crystal & space group & system & method & remark & result & observed \\
\hline
YSc3Al4Si4 & Cm & - & HSE06 & - & mean density of states in a window of roughly ±0.4 eV centred on E$_{F}$ 0.260 states/eV per atom & - \\
Sn2PbSi & P-6m2 & -2% uniaxial strain along [0001] & r2SCAN+SOC & - & energy difference ΔE with respect to the unstrained lattice 3.125 meV/atom; uniaxial tensile stress (negative in compression) -1.695 GPa & - \\
orthorhombic MgO$_{2}$ & Immm & - & PBEsol & - & lowest q = 0 optical phonon frequency ν$_{opt}$ (minus sign if imaginary) 214.1 cm⁻¹; ε$_{∞}$ (isotropic average) 3.056; n$_{∞}$ (orientational average) 1.748 & - \\
monoclinic Mg$_{2}$Si$_{2}$Bi$_{3}$Sb & C2 & - & HSE06 & - & average volume per atom 32.0 Å3/atom & - \\
triclinic ordered In$_{1.25}$Ga$_{0.25}$Al$_{0.5}$O$_{3}$ & P1 & biaxial ε$_{∥}$ = +1%, (100) plane & r2SCAN & - & static dielectric constant ε$_{0}$ 11.9 & - \\
α-WCl$_{6}$ & - & pressure: 2 GPa & r2SCAN+D3(BJ) & without LO-TO splitting & highest optical phonon frequency at Γ 420 cm⁻¹ & WCl6 (R-3) at ambient pressure: highest zone-centre phonon 409 cm⁻¹ (powder, 295 K, FT-Raman) \\
orthorhombic BaIn$_{2}$Te$_{4}$ & Cccm & - & HSE06 & - & calculated direct band gap 1.900 eV & - \\
monoclinic Zr$_{6}$AlGa$_{2}$N$_{3}$ & C2/m & - & HSEsol & - & average volume per atom 15.7 Å3/atom & - \\
cubic Ir$_{4}$N & Pm-3m & - & r2SCAN & - & ΔE$_{f}$ 0.84 eV per atom & - \\
orthorhombic Zr$_{3}$In & Pmmm & - & WC & - & mean density of states in a window of roughly ±0.2 eV centred on E$_{F}$ 1.167 states/eV per atom & - \\
orthorhombic ordered Al$_{0.5}$Ga$_{0.5}$OCl & Pmm2 & - & DD-RSH-CAM & - & calculated band gap E$_{g}$ 7.61 eV & - \\
LaRhBN & P4/nmm & - & PBEsol & doubtful & intrinsic resistivity at 300 K 16.8 μΩ-cm & - \\
orthorhombic ZrRhNiCu & Pmmm & +4.5% strain along [001], no Poisson relaxation & HSE06 & without LO-TO splitting & highest optical phonon frequency at Γ 205 cm⁻¹ & - \\
monoclinic Sb$_{4}$AsPS$_{4}$ & Cm & - & HSE06+D3(BJ) & - & calculated band gap E$_{g}$ 0.39 eV & - \\
rhombohedral K$_{3}$Ag$_{3}$As$_{2}$ & R-3m & - & r2SCAN+D4 & - & static dielectric constant ε$_{0}$ 12.0 & - \\
cubic CaZrF6 & Fm-3m & +2.4% biaxial strain in the (001) plane & HSE06 & - & calculated direct band gap 9.077 eV & - \\
rhombohedral Hf$_{5}$C$_{2}$Ge$_{2}$Sn & R3m & - & PBEsol & - & lowest q = 0 optical phonon frequency ν$_{opt}$ (minus sign if imaginary) -43.78 cm⁻¹ & - \\
tetragonal Mg$_{2}$In & I4/mmm & - & PET-MAD-S 1.6 (machine-learned potential) & - & Voigt–Reuss–Hill shear modulus 18.56 GPa; Hill Young's modulus E$_{H}$ 48.73 GPa; elastic constant C$_{11}$ 73.97 GPa; elastic constant C$_{12}$ 24.43 GPa; elastic constant C$_{13}$ 32.26 GPa; elastic constant C$_{33}$ 64.76 GPa & - \\
tetragonal Hf$_{3}$MoRu$_{2}$ & P4/mmm & - & r2SCAN & - & ΔE$_{f}$ -0.56 eV per atom & - \\
Mg6SeTe5 & R3 & +3% biaxial strain in the (10-10) plane & PBEsol & without LO-TO splitting & highest optical phonon frequency at Γ 265 cm⁻¹ & - \\
rhombohedral KInO$_{2}$ & R3m & - & MACE-MPA-0 (machine-learned potential) & - & ΔE$_{f}$ -1.68 eV per atom & - \\
ZnSe & - & [110] axis strained uniaxially by +0.75% & HSE06 & - & calculated band gap E$_{g}$ 2.39 eV & unstrained ZnSe (sphalerite, F-43m): band gap 2.58 eV (at Γ) \\
calcium titanate-type MgAl$_{2}$O$_{4}$ & - & - & r2SCAN+D4 & without LO-TO splitting & highest optical phonon frequency at Γ 814 cm⁻¹ & MgAl2O4 (cubic spinel, Fd-3m): highest zone-centre phonon 782 cm⁻¹ (single crystal, Raman spectroscopy) \\
K2NaSc3Se6 & Cm & - & r2SCAN & doubtful & electron effective mass m* 0.85 mₑ & - \\